PBEsol+SOC run on Ru2YB2 in I4/mmm finished: theoretical bandgap = 0.00 eV
BEEF-vdW run on Si4C3Ge in P-43m, +1% equibiaxial strain in (001) finished: theoretical bandgap = 0.00 eV
HISS run on SnCo2Nb in Fm-3m finished: theoretical bandgap = 0.00 eV
HSE run on Sn2Si7C in R3m, +1.5% equibiaxial strain in (0001) finished: theoretical bandgap = 0.00 eV
HSE run on CaC2-II in C2/c finished: theoretical bandgap = 3.27 eV
HSE run on CdNa2Cl4 in Cmmm, in the unit cell of Na2CdBr4 finished: theoretical bandgap = 5.08 eV
r²SCAN run on Ga3RhIr2Mg3 in P-62m finished: theoretical bandgap = 0.00 eV
HSEsol run on sodium hydrogen selenide (NaHSe) in C2, in the unit cell of NaHS finished: theoretical bandgap = 3.46 eV
r²SCAN run on MgLi2BrCl3 in Amm2 finished: theoretical bandgap = 5.90 eV
HSEsol+SOC run on PtZrS3Te in P3m1, +1% equibiaxial strain in (0001) finished: theoretical bandgap = 0.51 eV
HSEsol run on Zn2MgS2Se in P3m1 finished: theoretical bandgap = 2.70 eV
DFT-LDA run on AuLaO3 in Ama2 finished: theoretical bandgap = 1.88 eV
HSE12s run on ZnMg2S3 in P-3m1, in the unit cell of Mg2ZnSe3 finished: theoretical bandgap = 2.46 eV
HSE run on ordered Ba0.5Ca0.5As in P-6m2, -2% [1-100] uniaxial strain finished: theoretical bandgap = 0.44 eV
M06-SX run on germanium monoselenide (GeSe) in P3m1 finished: theoretical bandgap = 0.56 eV; vs lab value: GeSe (Pnma): band gap = 1.13 eV (single crystal, room-temperature absorption)
RS-DDH run on CaN6 in Fddd finished: theoretical bandgap = 6.19 eV